Computed values

Crystal	Space group	Case	Method	Volume [Å³ per atom]	expt.
La3BiSe2	P-3m1	+1.5% biaxial strain in the (0001) plane	DFT-PBEsol	30	-
Hf4Ir3RhPt4Zn4	P-43m, no. 215	-	DFT-PBEsol	16	-
CeIr3	R-3m, no. 166	ε_[11-20] = -1.6%, uniaxial	DFT-PBEsol	17	unstrained CeIr3 (R-3m): volume = 17.65 Å³/atom (diffraction)
C14H18Ag2Cl4P2	C2/m, no. 12	-	r²SCAN+D3(BJ)	12	-
C13H10N4O5	C2, no. 5	-	r²SCAN+D3(BJ)-ATM	10	volume = 9.89 Å³/atom (120 K, diffraction)
V2PdSi2	P4/mbm, no. 127	-	DFT-PBEsol	13	-
ordered Si0.125Ge0.875	P-4m2, no. 115	P = 1.5 GPa	GFN1-xTB (tight binding)	24	-
EuMg5	C2/m, no. 12	-	hybrid DFT (HSE06)	27	EuMg5 (P63/mmc): volume = 28.07 Å³/atom (diffraction)
Sc5Bi4Se	I4/mmm	-	BEEF-vdW	27	-
AgP3O8	C2/m, no. 12	-	MACE-MPA-0 (machine-learned potential)	13	-
ordered Ge0.25Sn0.75	Pmmn, no. 59	-	DFT-PBEsol	32	-
ZnV2Se4	C2/m, no. 12	-	PET-OMAD-S (machine-learned potential)	18	-